Simulation summary

## Rb3LuF6 [C2/m], O substituting for F (3-fold site), 1 in 18
r2SCAN+D3(BJ)-ATM results
remark: doubtful
calculated width of the largest electronic gap close to EF: 3.379 eV

## B3Si [C2/m], point defect Hg_{B} (site 4 of 4), 1-in-48 replacement
DFT (r2SCAN) results
remark: doubtful: the cells may be in different spin or electronic states, so their differences needn't come from the stated change
calculated width of the largest electronic gap close to EF: 0.486 eV
calculated E_gap (HOMO-LUMO): 0.000 eV
lab value: undoped B3Si (Imma): band gap 2.0 eV (diffuse reflectance)

## Cd5B3O9F [Cm]
HSEsol results
calculated width of the largest electronic gap close to EF: 3.265 eV
calculated E_gap (HOMO-LUMO): 3.265 eV

## barium nickel trioxide (BaNiO3) [P63mc], point defect Sc_{Ba}, 1-in-6 replacement
hybrid DFT (HSE06) results
calculated width of the largest electronic gap close to EF: 1.747 eV
calculated E_gap (HOMO-LUMO): 0.000 eV
total magnetization of the cell: 1 Bohr magnetons
largest single-site spin moment (m_max): 0.498 Bohr magnetons

## rhombohedral KNbO3 [R3m], Cs substituting for K, 1 in 9
HISS results
calculated width of the largest electronic gap close to EF: 4.311 eV
calculated E_gap (HOMO-LUMO): 4.311 eV

## rubidium thallium iodide RbTlI2 [R3m], point defect Pb_{Tl}, 1-in-7 replacement
optB86b-vdW results
calculated width of the largest electronic gap close to EF: 2.332 eV
calculated E_gap (HOMO-LUMO): 0.135 eV

## LaBi2O4I [P4/mmm], neutral Xe interstitial, 32-atom cell
hybrid DFT (HSE06) results
calculated width of the largest electronic gap close to EF: 0.653 eV
calculated E_gap (HOMO-LUMO): 0.653 eV

## cadmium zinc telluride Cd3Zn4Te7 [P1]
DD-r2SCANH results
calculated width of the largest electronic gap close to EF: 2.002 eV
calculated E_gap (HOMO-LUMO): 2.002 eV

## molybdenum(IV) telluride (MoTe2), point defect Cr_{Mo} in a sheet, 1-in-12 replacement
HSE12+SOC results
calculated width of the largest electronic gap close to EF: 1.430 eV
calculated E_gap (HOMO-LUMO): 1.430 eV

## F5KNaNbO [P4/nmm]
optB88-vdW results
calculated width of the largest electronic gap close to EF: 4.551 eV
calculated E_gap (HOMO-LUMO): 4.551 eV

## ditin trisulfide (Sn2S3), neutral point defect V_{S} (4-fold site) in a sheet, supercell of 30 atoms
hybrid DFT (HSE06) results
calculated width of the largest electronic gap close to EF: 1.092 eV
calculated E_gap (HOMO-LUMO): 1.092 eV

## Zn2TiO4 [P4322], Mo substituting for Ti, 1 in 4
GAM results
calculated width of the largest electronic gap close to EF: 1.625 eV
calculated E_gap (HOMO-LUMO): 0.141 eV
lab value: undoped Zn2TiO4 (cubic inverse spinel, Fd-3m): optical gap 3.44 eV (direct Tauc plot, phase assigned within multiphase powder, diffuse reflectance Tauc plot)

## alpha-NiMoO4 [C2/m], In substituting for Ni (site 2 of 2), 1 in 4
HISS results
calculated width of the largest electronic gap close to EF: 3.547 eV
calculated E_gap (HOMO-LUMO): 0.000 eV
total magnetization of the cell: 5 Bohr magnetons
largest single-site spin moment (m_max): 1.775 Bohr magnetons
lab value: undoped NiMoO4 (C2/m): band gap 2.2 eV

## rutile hafnium(IV) oxide, neutral point defect O_{i}, supercell of 24 atoms
DFT (r2SCAN) results
calculated width of the largest electronic gap close to EF: 4.606 eV
calculated E_gap (HOMO-LUMO): 4.606 eV
lab value: undoped HfO2 (phase not stated): band gap 5.68 eV

## magnesium cobalt copper oxide MgCoCuO4 [Imma]
hybrid DFT (HSE06) results
calculated width of the largest electronic gap close to EF: 1.580 eV
calculated E_gap (HOMO-LUMO): 1.580 eV
largest single-site spin moment (m_max): 1.095 Bohr magnetons

## Sr2B2S5 [P1], Ba substituting for Sr (8-fold site), 1 in 8
hybrid DFT (HSE06) results
calculated width of the largest electronic gap close to EF: 3.680 eV
calculated E_gap (HOMO-LUMO): 3.680 eV

## cobalt(II) antimonate (CoSb2O6) [P-31m], neutral point defect Co_{Sb}, supercell of 27 atoms
DFT (LDA) results
remark: not the ground state; doubtful
calculated width of the largest electronic gap close to EF: 0.391 eV
lab value: undoped CoSb2O6 (P42/mnm): optical gap 1.82 eV (powder, UV-visible spectroscopy)

## K2O6Si2Zn [C2221], point defect Br_{O} (site 1 of 4), 1-in-24 replacement
LDA+U results
calculated width of the largest electronic gap close to EF: 3.766 eV
calculated E_gap (HOMO-LUMO): 0.000 eV

## Br3CuFeI [P1]
hybrid DFT (HSE06) results
calculated width of the largest electronic gap close to EF: 2.096 eV
calculated E_gap (HOMO-LUMO): 2.096 eV
largest single-site spin moment (m_max): 3.955 Bohr magnetons

## thallium gallium oxide TlGaO2 [Ima2], neutral point defect Ga_{i}, supercell of 32 atoms
PBEsol+D3(BJ) results
calculated width of the largest electronic gap close to EF: 0.812 eV
calculated E_gap (HOMO-LUMO): 0.000 eV

## hexagonal delafossite CuO2Y
PBEsol+U results
calculated width of the largest electronic gap close to EF: 3.236 eV
calculated E_gap (HOMO-LUMO): 3.236 eV
lab value: CuO2Y (phase not stated): optical gap 3.5 eV

## trithallium phosphate (Tl3PO4) [P63]
HISS results
calculated width of the largest electronic gap close to EF: 3.842 eV
calculated E_gap (HOMO-LUMO): 3.842 eV

## sodium rhodium sulfide NaRhS2 [R-3m], neutral point defect V_{S}, supercell of 28 atoms
GW (G0W0@HSE06) results
calculated width of the largest electronic gap close to EF: 2.008 eV
calculated E_gap (HOMO-LUMO): 2.008 eV

## Br6MgRbSb [P312], point defect Te_{Br}, 16.7% Te doping
hybrid DFT (HSE06) results
remark: doubtful: the k-mesh, or the interpolation on it, may be too coarse
calculated width of the largest electronic gap close to EF: 1.154 eV
total magnetization of the cell: 0.000 Bohr magnetons
largest single-site spin moment (m_max): 0.000 Bohr magnetons